Simulation summary

Task: estimate the LDA result for an atomically thin sheet of Bi2InTe4 (R-3m, #166) (2-layer).
Answer: density of states within about 0.2 eV of the Fermi energy 0.468 states/eV per atom

Task: estimate the LAK result for SnCd3Te4 (Pm-3m, #221).
Answer: average volume per atom 31 Å^3/atom

Q: What does HSE06 give for neutral V(N) (2-fold site) in BaN3Cl (P21/m, #11) (30-atom host supercell) (remark: doubtful: the result may have an error that comes from the set-up or the analysis)?
A: The maximum spin magnetic moment on a single atom is 0.179 μB.

Q: What does optB88-vdW give for Pb(Si) (9-fold site) in Rh6BaSi4 (P-6m2, #187) (sublattice concentration 1/12) (remark: doubtful: it includes the strain energy of another functional's geometry)?
A: The energy of substitution is 4.0 eV.

Task: estimate the r2SCAN result for a (010)-oriented surface of Sn2Au3Pd4 (C2/m, #12) (8.3 Å thin film) (remark: doubtful).
Answer: density of states within about 0.2 eV of the Fermi energy 0.361 states/eV per atom

Q: What does rev-vdW-DF2 give for a neutral Sn vacancy (site 2 of 2) in CaSn4Se5 (Immm) (30-atom cell, from the pure elements) (remark: doubtful: it includes the strain energy of another functional's geometry)?
A: The ΔEf is 1.2 eV.

Task: estimate the HSE06 result for Al7Mg2Ca3 (C2/m, #12) (remark: doubtful: it includes the strain energy of another functional's geometry).
Answer: E_form -0.2 eV per atom

Task: estimate the PBEsol+D3 result for GeSeTe (I212121, #24) (remark: doubtful: it relaxed to a cell whose proportions differ from the given one's by over 8%).
Answer: E_form -0.1 eV per atom

Task: estimate the rVV10 result for InSiTe3 (P-31m).
Answer: a-axis length 7.220 Å and cell length c 7.155 Å

Q: What does LDA give for the (100) surface of IrIn (C2/m) (17.4 Å film) (remark: doubtful: it includes the strain energy of another functional's geometry)?
A: The surface energy γ is 2.3 J m-2.

Task: estimate the r2SCAN result for Ti2Pt3Cu3 (R32).
Answer: density of states within about 0.4 eV of the Fermi energy 0.383 states/eV per atom

Task: estimate the r2SCAN result for Pt(Ta) in L12 Co3Ta (sublattice concentration 1/8).
Answer: a-axis length 3.622 Å, average nearest-neighbor distance at the 12-coordinate dopant site 2.531 Å and relative change in volume per atom 1.861 %

Task: estimate the r2SCAN result for Zn3Ti9CN2 (P-3m1, #164).
Answer: computed bandgap 0.0 eV

Task: estimate the PBEsol result for the (10-11) surface of La4InGa2 (R-3m) (4.5 Å film).
Answer: surface energy γ 0.9 J m-2

Q: What does HSE06 give for Ga5AlAs2Sb4 (Pm)?
A: The computed max. energy gap near EF is 0.632 eV and the computed energy gap between occupied and unoccupied states is 0.632 eV.

Q: What does LDA give for a film, in (0001) orientation, of Ca (ca. 13 Å thick, outermost calcium exchanged for lanthanum)?
A: The density of states within about 0.2 eV of the Fermi energy is 2.488 states/eV per atom.

Q: What does r2SCAN give for an atomically thin sheet of Hf2PSe2 (R-3m, #166) (1 monolayer)?
A: The density of states within about 0.2 eV of the Fermi energy is 0.293 states/eV per atom.

Q: What does r2SCAN give for In(Sn) in Sn3NiIr2Sc3 (P-62m, #189) (16.7% In doping)?
A: The a-axis length is 7.560 Å, the cell length c is 3.286 Å, the average nearest-neighbor distance at the 4-coordinate dopant site is 2.749 Å and the relative change in volume per atom is -0.225 %.

Q: What does r2SCAN+D3(BJ) give for RuTiPb2O6 (Pm, #6)?
A: The average volume per atom is 14 Å^3/atom.

Task: estimate the LDA result for GaAlAg6Mg8 (I4/mmm, #139) (remark: doubtful: it includes the strain energy of another functional's geometry).
Answer: ΔH_mix relative to Mg4Ag3Ga (P4/mmm) and Mg4Ag3Al (P4/mmm) 1.928 meV atom⁻¹

Q: What does EAM (force field) give for a (11-20)-oriented surface of Ni3PtFe4 (R3m, #160) (3.8 Å thin film)?
A: The surface energy γ is 2.1 J m-2.

Task: estimate the r2SCAN+SOC result for a (100)-oriented surface of Cu3Ag5 (I4mm, #107) (7.9 Å thin film) (remark: doubtful).
Answer: density of states within about 0.2 eV of the Fermi energy 0.354 states/eV per atom

Q: What does PBEsol give for the (100) surface of ZrAgAl (Cmcm) (9.3 Å film)?
A: The surface energy γ is 1.7 J m-2.

As measured, undoped Lu2Si2O7 (C2/m) has an optical gap of 7.15 eV (10 K, exciton peak in synchrotron VUV luminescence excitation).
Task: estimate the DD-RSH-CAM result for vanadium substituting for Si in Lu2Si2O7 (C2/m, #12) (sublattice concentration 1/6).
Answer: computed max. energy gap near EF 6.872 eV, computed energy gap between occupied and unoccupied states 6.872 eV, total magnetic moment per cell 1 μB and maximum spin magnetic moment on a single atom 0.823 μB

Task: estimate the MACE-MPA-0 (machine-learned potential) result for CuRu4Zr5 (P4/mmm, #123).
Answer: isotropic shear modulus μ (Hill approximation) 55.60 GPa, polycrystalline Young's modulus (Hill) 149.8 GPa, single-crystal elastic constant C11 267.7 GPa, single-crystal elastic constant C12 109.2 GPa, single-crystal elastic constant C13 116.5 GPa and single-crystal elastic constant C33 246.6 GPa

Q: What does LDA give for a (010)-oriented surface of Al4GaPAs4 (Cm, #8) (6.0 Å thin film)?
A: The electron affinity (EA) is 5.2 eV.

Q: What does HSE06 give for a (10-10)-oriented surface of Sn6CuCo (R-3, #148) (8.8 Å thin film) (remark: doubtful: it includes the strain energy of another functional's geometry)?
A: The surface energy γ is 0.6 J m-2.

Q: What does RS-DDH give for Cs2MgMnF6 (P4/mmm)?
A: The computed bandgap is 7.8 eV.

Q: What does HISS give for Ca2GeO4 (Fddd, #70)?
A: The computed max. energy gap near EF is 6.436 eV and the computed energy gap between occupied and unoccupied states is 6.436 eV.

Task: estimate the r2SCAN+D4 result for Si(C) in KC (I41/acd, #142) (sublattice concentration 1/16).
Answer: energy of substitution 1.7 eV

Q: What does r2SCAN give for a (110)-oriented surface of Cr5W4 (I4/mmm, #139) (12.6 Å thin film)?
A: The surface energy γ is 3.2 J m-2.

Task: estimate the PBEsol result for Sn(Ge) in Mn3GeC (Pm-3m, #221) (sublattice concentration 1/7).
Answer: energy of substitution 0.2 eV